Computed values

Hf3ZrS7Se (P3m1); HSE06+D3(BJ); calculated widest gap near the Fermi level 1.225 eV; calculated gap between filled and empty levels 1.225 eV
D022 VPt3 (#139); PBEsol+DMFT; largest lasting moment of a d shell in the paramagnet 0.655 μB; largest instantaneous moment of a d shell 1.973 μB
Mn3Co4Si (#139), Ge_Si, substitution level 1/4; r2SCAN+rVV10; substitution energy 0.83 eV
HfV8W3 (P3m1); PET-OMat-S (machine-learned potential); volume 14.8 Å³ per atom
Sr2SnO4 (#64); HSE; calculated widest gap near the Fermi level 4.677 eV; calculated gap between filled and empty levels 4.677 eV [expt.: optical gap = 4.6 eV (roughly, at an unstated temperature, by optical absorption)]
SrRuRhP2 (#119); DFT-LDA; density of states within about 0.4 eV of the Fermi level 0.360 states/eV per atom
ordered MoS0.5Se0.75Te0.75 (#1), Te_S^{0} (site 2 of 2), 24-atom cell, chemical potentials of the pure elements; rVV10 (remark: doubtful: it relaxed to a cell whose proportions differ from the given one's by over 8%); defect formation energy 1.36 eV
La3Ag2Zn, (110) film, about 11 Å thick ({110} on the underlying cubic axes), with Y for the outermost La; HSE; density of states within about 0.2 eV of the Fermi level 0.766 states/eV per atom
B1 TaC, Si_C, substitution level 1/27; r²SCAN; lattice constant a 4.490 Å; mean distance from the doped site to its 6 nearest neighbours 2.410 Å; change in volume per atom 1.847 %
Ca2RhIr3Sn4 (#115), Va_Sn^{0} (site 1 of 3), 30-atom cell, chemical potentials of the pure elements; MACE-MPA-0 (machine-learned potential); defect formation energy 2.07 eV
Ti5Si3 (P63/mcm), Hf substituting for Ti (8-fold site), 1 in 30; r²SCAN; substitution energy 0.69 eV
IrCo2Ga (F-43m), (110) surface, 4.1 Å film; r²SCAN; net moment 1.09 μB per atom
Sc3AsTe2 (#15), (010) facet, d_slab = 18.0 Å; HSE; work function 3.30 eV
Gd2Ge2O7 (#12), (110) facet, d_slab = 5.5 Å; HSE; largest spin moment on one atom 6.844 μB
V4In2CN (#164), Si_C, substitution level 1/4; HSEsol; density of states within about 0.4 eV of the Fermi level 0.434 states/eV per atom
BaB6 (#221); r²SCAN; volume 11.1 Å³ per atom [expt.: volume = 11.11 Å³/atom (diffraction)]
Ti2PtSi2 (P4/mbm), (100) surface, 6.2 Å film; r²SCAN; mean distance to the nearest neighbour 2.464 Å; distance between the film's outermost nuclei 5.121 Å; shortest distance between two atoms 2.356 Å
LiAuH2 (#166), (11-20) facet, d_slab = 11.0 Å; HSE; calculated smallest direct gap 1.883 eV
La2NiGaSi2 (Imm2); GGA-PBEsol; energy of formation -0.76 eV per atom
In4NP3 (Pmm2), O substituting for N, 1 in 4; r²SCAN; substitution energy -2.37 eV
Nb3B2 (#127), Ge_Nb (6-fold site), substitution level 1/18; GGA-PBEsol; substitution energy 3.42 eV
ordered ZnS0.375Se0.5Te0.125 (#156), Ga_Zn (site 2 of 8), substitution level 1/24; r²SCAN; lattice constant a 3.979 Å; lattice constant c 26.16 Å; mean distance from the doped site to its 4 nearest neighbours 2.570 Å; change in volume per atom 0.908 %
PtPd4Bi, (010) surface slab, thickness t ≈ 8 Å (ordered-cell indices), Ni substitution at the outermost Pd sites; HSE12; density of states within about 0.2 eV of the Fermi level 0.322 states/eV per atom; spin polarisation near the Fermi level -1.66 %; largest spin moment on one atom 0.990 μB
Ca2PdCuAl4 (Amm2), (010) surface, 6.2 Å film; HISS; calculated band gap 0.00 eV